Computed values

Formula & Space group & Case & Functional & Remark & Result & observed \\
\hline
Si$_{5}$C$_{3}$Ge$_{2}$ & P3m1 & - & PBEsol & - & volume per atom 13.5 Å³ per atom & - \\
cubic SrRuO3 & Pm-3m & - & r2SCAN & doubtful & volume per atom 12.2 Å³ per atom & SrRuO3 (Pnma): volume = 12.08 Å³/atom (diffraction) \\
LaAgO$_{2}$ (lanthanum silver oxide) & R-3m & - & PBEsol & - & mass per unit volume 6.120 g/cc; avg. NN distance r$_{NN}$ 2.115 Å; unit cell dimension a 3.796 Å; lattice parameter c 18.19 Å; La-site bond length averaged over the 6 nearest neighbours 2.415 Å & - \\
Nd$_{2}$MnO$_{4}$ (neodymium manganese oxide) & Fmmm & on the lattice of Nd2CoO4 & r2SCAN & - & maximum spin magnetic moment on a single atom 3.113 Bohr magnetons & - \\
Ni$_{4}$TiGeO$_{8}$ & F-43m & - & PBEsol & not the ground state & min. optical phonon freq. at Γ (imag. as negative) 158.3 cm⁻¹ & - \\
LiCaPb & P-6m2 & - & PBEsol & without LO-TO splitting & ω$_{max}$(Γ) 340 cm⁻¹ & - \\
VCl$_{2}$ (vanadium chloride) & C2/m & -3% biaxial strain in the (001) plane, other dimensions held & PBE+D3(BJ) & - & maximum spin magnetic moment on a single atom 2.411 Bohr magnetons; energy relative to the unstrained structure 11.48 meV/atom; mean in-plane stress σ$_{∥}$ (positive = tensile) -2.953 GPa & - \\
Au$_{3}$Cu$_{3}$Sn$_{2}$ intermetallic & Amm2 & -1.5% uniaxial strain along [010] & r2SCAN & - & unit cell dimension a 4.316 Å; unit-cell edge length b 6.072 Å; lattice parameter c 10.38 Å; mass per unit volume 12.45 g/cc; avg. NN distance r$_{NN}$ 2.658 Å; distance from tin to the closest atom in its first coordination shell 2.741 Å & - \\
CdHgSTe & P3m1 & +2.4% uniaxial strain along [0001], other dimensions held & MACE-MPA-0 (machine-learned potential) & - & energy relative to the unstrained structure 3.634 meV/atom; uniaxial stress σ (positive in tension) 1.504 GPa & - \\
WMoTe$_{4}$ (tungsten molybdenum telluride) & - & freestanding sheet, -1.5% biaxial strain in its plane & PBEsol & - & theoretical E$_{gap}$ 0.00 eV & - \\
Mg$_{3}$Zn$_{5}$O$_{8}$ (magnesium zinc oxide) & Pm & - & r2SCAN & - & theoretical lowest direct bandgap 1.974 eV & - \\
MoNbRu$_{2}$ intermetallic & P4/mmm & - & PBEsol & - & mean density of states in a window of roughly ±0.2 eV centred on E$_{F}$ 1.136 states/eV per atom; average electron speed at the Fermi level 5.127 10⁵ m/s; G$_{H}$ 81.30 GPa; modulus of elasticity (Hill average) 222.1 GPa; elastic modulus C$_{11}$ 332.1 GPa; elastic modulus C$_{12}$ 231.8 GPa & - \\
InGaAl2O6 & Cm, monoclinic & ε_[001] = +1%, uniaxial & LDA & - & volume per atom 10.1 Å³ per atom & - \\
La$_{2}$TaSbO$_{8}$ & Cm & -1% biaxial strain in the (010) plane & HSE06+D3(BJ) & - & theoretical lowest direct bandgap 5.211 eV & - \\
WMo2ReS8 & - & free-standing 2D crystal & optB86b-vdW & - & theoretical E$_{gap}$ 0.00 eV & - \\
KV$_{2}$F$_{7}$ (potassium vanadium fluoride) & Cmmm & - & PBE+U & - & volume per atom 13.4 Å³ per atom & - \\
Zn2HfZrO6 & Fm-3m & - & r2SCAN & - & min. optical phonon freq. at Γ (imag. as negative) -356.3 cm⁻¹ & - \\
Sr$_{2}$AlNbO$_{6}$ (strontium aluminum niobium oxide) & P4/mmm & -2% biaxial strain in the (100) plane & PBEsol & doubtful & harmonic average of the effective mass of holes over crystal directions 1.227 m_0 & - \\
MnTiO$_{3}$ (manganese titanium oxide) & Imma & - & LDA & not the ground state & volume per atom 10.0 Å³ per atom & MnTiO3 (R-3): volume = 10.89 Å³/atom (diffraction) \\
NbWNiSi6 & I4mm & - & PET-OMat-S (machine-learned potential) & - & formation energy per atom -0.28 eV per atom & - \\
CsCl-type CsI & Pm-3m & - & GW (G0W0@PBE) & - & theoretical lowest direct bandgap 5.606 eV & band gap = 6.4 eV (host lattice of activated phosphor) \\
BN & Fm-3m & - & HSE06@PBE & - & theoretical lowest direct bandgap 7.353 eV & BN (hexagonal (h-BN), P63/mmc): smallest direct gap = 6.45 eV (film, doped, 300 K, photocurrent excitation spectroscopy) \\
KSrHfBiO$_{6}$ & F-43m & - & PBE & - & mass per unit volume 6.963 g/cc; avg. NN distance r$_{NN}$ 2.248 Å; unit cell dimension a 8.349 Å; Hf-site bond length averaged over the 6 nearest neighbours 2.067 Å & - \\
Ni$_{2}$Pd intermetallic & P-3m1 & - & PBE & doubtful & mean density of states in a window of roughly ±0.2 eV centred on E$_{F}$ 1.264 states/eV per atom; maximum spin magnetic moment on a single atom 0.001 Bohr magnetons; degree of spin polarisation around E$_{F}$ -78.40 % & - \\